Computed values

* Ba2Pt4Sn3Bi (P-4m2): r²SCAN volume 24.8 Å³ per atom
* SrC2 (P-1): PBEsol volume 18.6 Å³ per atom [experiment: SrC2 (I4/mmm): volume 19.09 Å³/atom (diffraction)]
* rhombohedral Sr2AuAl (No. 160): LDA volume 32.9 Å³ per atom
* alpha-caesium perrhenate, under an applied pressure of 8 GPa: PBEsol volume 17.0 Å³ per atom
* tetragonal SiGe7 (No. 115), under an applied pressure of 1.5 GPa: GFN1-xTB (tight binding) volume 23.6 Å³ per atom
* triclinic K3NaAg2SbBi (No. 1): HSE06 volume 33.7 Å³ per atom
* monoclinic NaHfPO5 (No. 15): r²SCAN (remark: doubtful: two programs disagree under PBEsol) volume 12.5 Å³ per atom
* C2H7NS (Cc), at 1.5 GPa: PET-OMat-S+D3(BJ) (machine-learned potential) volume 8.6 Å³ per atom [experiment: C2H7NS (Cc) at ambient pressure: volume 9.54 Å³/atom (193 K, diffraction)]
* orthorhombic C8O4S2 (No. 58): rVV10 volume 14.0 Å³ per atom [experiment: C8O4S2 (Pca21): volume 14.67 Å³/atom (diffraction)]
* tetragonal VNi (No. 141): r2SCAN+rVV10 volume 11.8 Å³ per atom
* monoclinic Ba4AgP (No. 10): PBEsol volume 47.8 Å³ per atom
* orthorhombic IrCu2Al4 (No. 65), under an applied pressure of 4.5 GPa: r²SCAN volume 13.9 Å³ per atom
* HfMo6P4 (P-6m2), at 3 GPa: MACE-MPA-0 (machine-learned potential) volume 14.3 Å³ per atom
* NaInO2 (R-3m), -0.8% uniaxial strain along [1-100]: r²SCAN volume 12.3 Å³ per atom
* rhombohedral YCr2AlO6 (No. 146): MACE-MPA-0+D3(BJ) (machine-learned potential) volume 10.7 Å³ per atom
* tetragonal YbZnSbF (No. 129): PBEsol volume 18.5 Å³ per atom
* triclinic TeS (No. 1), under an applied pressure of 2 GPa: PBEsol volume 24.1 Å³ per atom
* orthorhombic CaCu4SbAs (No. 65): WC volume 16.5 Å³ per atom
* Os4Ni5 (I4/mmm): HSE06 volume 12.1 Å³ per atom
* orthorhombic Ba4GeTeIBr (No. 74), 100% unlike-species pairs, Imma ordering: HSE06 volume 43.0 Å³ per atom
* monoclinic Sn3SeTe2 (No. 15): PBEsol volume 29.5 Å³ per atom
* CaGe2O5 (P-1), at 12 GPa: rigid-ion Morse (force field) volume 10.8 Å³ per atom [experiment: CaGe2O5 (P-1) at ambient pressure: volume 11.35 Å³/atom (diffraction)]
* rhombohedral InGa6N4As3 (No. 160), +1% equibiaxial strain in (0001): MACE-MPA-0 (machine-learned potential) volume 17.3 Å³ per atom
* tetragonal Ba2Au5Sb2P (No. 115): r²SCAN volume 25.7 Å³ per atom
* vacancy-ordered double perovskite Rb2SeBr6 (Fm-3m): r²SCAN volume 33.3 Å³ per atom
* tetragonal NaBSe2 (No. 122): PBEsol volume 19.4 Å³ per atom
* rhombohedral diantimony tritelluride (No. 166): LDA volume 30.7 Å³ per atom
* AlB2-type chromium diboride (No. 191), +3% equibiaxial strain in (0001): r²SCAN (remark: doubtful) volume 8.2 Å³ per atom [experiment: unstrained CrB2 (P6/mmm): volume 7.82 Å³/atom (diffraction)]
* MnS (Cmc21): PBEsol volume 19.3 Å³ per atom [experiment: MnS (F-43m): volume 21.95 Å³/atom (diffraction)]
* orthorhombic Cs2SeS2 (No. 36), uniaxial strain ∥ [001]: -3%: SOGGA11 (remark: doubtful: it relaxed to a cell whose proportions differ from the given one's by over 8%) volume 51.7 Å³ per atom
* rhombohedral In4Cd3 (No. 166), under an applied pressure of 3 GPa: PBEsol volume 22.7 Å³ per atom
* rhombohedral gold (No. 166): EAM (force field) volume 17.0 Å³ per atom [experiment: Au (Fm-3m): volume 16.88 Å³/atom (293 K, diffraction)]